Co₃NiSb₆As₆ (space group R3̄)
functional: DFT-PBE
energy of formation: -0.2 eV/atom

Ca2GeO4 (space group P21/c)
functional: PBE+D3(BJ)
energy of formation: -2.6 eV/atom

FeCoNiSi₆ (space group Imm2)
functional: DFT-PBE
remark: doubtful: it includes the strain energy of another functional's geometry
energy of formation: -0.4 eV/atom

H₂HgSnO₄ (space group Pmc2₁)
functional: MACE-MPA-0 (machine-learned potential)
energy of formation: -1.2 eV/atom

Ga₂PSb (space group R3m)
functional: PET-MAD-S 1.6 (machine-learned potential)
energy of formation: -0.3 eV/atom

BaScCoF₇ (space group C2/c)
functional: PBE+U
energy of formation: -3.7 eV/atom

PtAu₄ (space group Im3̄m)
functional: RPBE
energy of formation: 0.3 eV/atom

SrNi₉As₂P₃ (space group P6₃/mmc)
functional: DFT-PBE
energy of formation: -0.6 eV/atom

TiTaCoAl₅ (space group P4/mmm)
functional: SevenNet-l3i5 (machine-learned potential)
energy of formation: -0.3 eV/atom

SrIrCd₄ (space group Pmma)
functional: PET-MAD-S 1.6 (machine-learned potential)
energy of formation: -0.2 eV/atom

YRuBi (space group F4̄3m)
functional: DFT-PBEsol
energy of formation: -0.2 eV/atom

RbCs₃BrICl₂ (space group P4/mmm)
functional: PET-OMat-S (machine-learned potential)
energy of formation: -1.9 eV/atom

GeGaSbTe₄ (space group R3m)
functional: DFT-r2SCAN
remark: doubtful: it includes the strain energy of another functional's geometry
energy of formation: 0.0 eV/atom

In₂Ga₅As₇ (space group P1)
functional: PET-MAD-S 1.6 (machine-learned potential)
energy of formation: -0.4 eV/atom

YSc₂Al₃N₆ (space group Cm)
functional: PW91
remark: doubtful: it includes the strain energy of another functional's geometry
energy of formation: -1.4 eV/atom

GeSSe (space group C2/m)
functional: rev-vdW-DF2
energy of formation: -0.2 eV/atom

SbTaBr8 (space group P2/m)
functional: DFT (LDA)
remark: doubtful: it includes the strain energy of another functional's geometry
energy of formation: -1.1 eV/atom

In₂BP₂As (space group I4̄m2)
functional: MACE-MPA-0 (machine-learned potential)
energy of formation: 0.1 eV/atom

In3B2AlSb6 (space group C222)
functional: DFT-r2SCAN
energy of formation: 0.1 eV/atom

CdIn₂SiO₆ (space group P6̄m2)
functional: DFT-PBEsol
remark: doubtful: it includes the strain energy of another functional's geometry
energy of formation: -1.6 eV/atom

Hf₂Ge₂PI (space group P4mm)
functional: DFT-PBEsol
energy of formation: -0.7 eV/atom

ZrTiSn₂S₈ (space group C2/m)
functional: DFT-r2SCAN
energy of formation: -1.0 eV/atom

TiZrCu (space group I4mm)
functional: DFT-PBEsol
energy of formation: -0.1 eV/atom

NaLi₂F₃ (space group P2/m)
functional: PW91
remark: doubtful: it includes the strain energy of another functional's geometry
energy of formation: -2.8 eV/atom

sodium bismuth disulfide (space group R3̄m)
functional: PET-OMat-S (machine-learned potential)
energy of formation: -0.7 eV/atom

CuAlTi2O6 (space group R3)
functional: MACE-MPA-0 (machine-learned potential)
energy of formation: -2.7 eV/atom

Li₂Be₂GeS (space group P4mm)
functional: DFT-PBE
energy of formation: -0.4 eV/atom

Hg2PbSnS4 (space group Cmmm)
functional: DFT-PBEsol
energy of formation: -0.3 eV/atom

TlCrTe₂ (space group P4/mmm)
functional: DFT-PBE
remark: doubtful: it includes the strain energy of another functional's geometry
energy of formation: 0.3 eV/atom

niobium(IV) selenide, two-dimensional crystal
functional: WC
energy of formation: -0.8 eV/atom

niobium-three-tin (space group Pm3̄m)
functional: DFT-r2SCAN
energy of formation: -0.1 eV/atom
experimental value: NbSn0.3333 (alloy, Pm-3n): formation enthalpy = -21.59 kJ/mol (298 K, Knudsen effusion mass spectrometry at high temperature)

Mn₃RhN (space group Pm3̄m)
functional: DFT (LDA)
remark: doubtful: a missing or small moment may come from starting with too little spin, or none
energy of formation: -0.3 eV/atom